Simulation summary

In experiments on GaSb (F-43m), the density is 5.619 g/cm³ (single crystal, 293 K).
Q: What does PBEsol give for 2H-gallium antimonide?
A: The lattice constant a is 4.309 Å, the lattice constant c is 7.103 Å, the density is 5.569 g/cm³ and the mean distance to the nearest neighbour is 2.644 Å.

Q: What does rigid-ion Morse (force field) give for SrBaZr₂O₆ (P4/mmm) (+4.5% [001]/[100] shear strain)?
A: The energy relative to the unstrained cell is 6.987 meV/atom and the shear stress is 3.423 GPa.

Task: estimate the LDA result for VWCr₂N₂ (P4mm) (remark: doubtful).
Answer: density of states within about 0.2 eV of the Fermi level 0.477 states/eV per atom

Task: estimate the PBEsol result for lithium sulfate (Fddd).
Answer: mean electron mass 0.62 electron masses

Q: What does PBEsol give for Hf2W (Fmmm)?
A: The density is 15.71 g/cm³, the mean distance to the nearest neighbour is 2.760 Å, the lattice constant a is 3.316 Å, the lattice constant b is 4.854 Å, the lattice constant c is 14.21 Å and the mean distance from the Hf site to its 14 nearest neighbours is 3.145 Å.

Task: estimate the r2SCAN result for AgCu2Al (R-3m).
Answer: density of states within about 0.2 eV of the Fermi level 0.265 states/eV per atom

In the lab, K2AgSb (C2221) shows a volume of 33.97 Å³/atom (diffraction).
Q: What does PBE give for K₂AgSb (Cmcm)?
A: The volume is 35.1 Å³ per atom.

As measured, SnO2 (rutile, P42/mnm) has a highest zone-centre phonon of 779.2 cm⁻¹ (powder, Raman).
Q: What does rigid-ion Morse (force field) give for pyrite-type tin dioxide (remark: without LO-TO splitting)?
A: The top optical phonon is 774 cm⁻¹.

Q: What does GLLB-SC give for GaTiTaO₆ (P4₂nm) (pressurized to 7.5 GPa)?
A: The theoretical band gap is 3.99 eV.

Q: What does PET-OMat-S (machine-learned potential) give for In₂PAs (Pm)?
A: The energy of formation is -0.23 eV per atom.

Measurements on CsCl (B1, Fm-3m) at ambient pressure find a refractive index of 1.534 (at 589 nm, high-temperature form). Measurements on CsCl (phase not stated) at ambient pressure find an electronic permittivity of 2.6 (from n squared).
Task: estimate the PBEsol result for rock-salt cesium chloride (pressurized to 3 GPa).
Answer: mean electronic relative permittivity 2.721, long-wavelength refractive index (mean over directions) 1.649 and birefringence (extraordinary less ordinary index) 0.000

Task: estimate the PBEsol result for Ga2AlBP4 (Pm) (-4.5% biaxial strain in the (001) plane).
Answer: volume 16.7 Å³ per atom

Q: What does MACE-MPA-0 (machine-learned potential) give for SnGeSi₂O₈ (C2) (-1% biaxial strain parallel to (010))?
A: The energy relative to the unstrained cell is 0.453 meV/atom and the mean in-plane stress, positive in tension is -0.431 GPa.

Measurements on Ga2O3 (R-3c) find a = 4.982, c = 13.433 Å (α (corundum)) and a density of 6.44 g/cm³ (alpha).
Task: estimate the PBE result for corundum-type gallium oxide.
Answer: lattice constant a 5.066 Å, lattice constant c 13.64 Å, density 6.159 g/cm³ and mean distance to the nearest neighbour 1.955 Å

Q: What does rev-vdW-DF2 give for Sr₂AlBiO₆ (Fm-3m) (pressurized to 3 GPa)?
A: The mean electron mass is 0.19 electron masses.

Q: What does PBE give for Zr₃Ge₃N₈ (R-3m)?
A: The theoretical band gap is 0.00 eV.